Simulation summary

ordered Cd₀.₅Zn₀.₅As₂ in P2₁/c, No. 14; HSE06; calculated bandgap 1.00 eV
strontium titanium niobium oxide Sr₃TiNb₄O₁₅ in Pc, No. 7; HSE06; calculated bandgap 3.61 eV
intermetallic Cu₄ZnGa₄Al₃ in P4̄3m, No. 215; r2SCAN; calculated bandgap 0.00 eV
Ba2 O16 Te7 in C2, No. 5; HSE06; calculated bandgap 3.97 eV
Rb2SnCl2F2 in Pnma; DD-r2SCANH with spin-orbit coupling; calculated bandgap 6.29 eV
LiBO2 in Pnma; r2SCAN+rVV10; calculated bandgap 5.78 eV; vs expt.: LiBO2 (P21/c): optical gap = 7.56 eV (vacuum-UV transmission cutoff)
Ge1 Li2 S3 in P6₁, No. 169; G0W0 with spin-orbit coupling; calculated bandgap 3.90 eV
SnO in Pca21; r2SCAN+rVV10; calculated bandgap 1.87 eV; vs expt.: SnO (P4/nmm): band gap = 0.7 eV
scandium nitride Sc₄N₃ in Cmmm, No. 65; r2SCAN; calculated bandgap 0.00 eV
ZnInSbTe in Cc; HSE06; calculated bandgap 1.08 eV
intermetallic Ca₂Cu₉Au in Pmmm, No. 47; r2SCAN; calculated bandgap 0.00 eV
AgBi5Te2 in R-3m; r2SCAN+rVV10; calculated bandgap 0.00 eV
Ge4 Mg1 Te5 in R3̄m, No. 166; HSE06; calculated bandgap 0.54 eV
cesium magnesium mercury telluride Cs₂MgHg₂Te₄ in C2/c, No. 15; HSE06; calculated bandgap 2.10 eV
silver magnesium aluminum selenide Ag₂MgAl₂Se₅ in P2₁, No. 4; HSE06; calculated bandgap 2.70 eV
lithium oxide Li₂O in Fm3̄m, No. 225; DD-r2SCANH; calculated bandgap 8.82 eV; vs expt.: band gap = 8.0 eV (single crystal)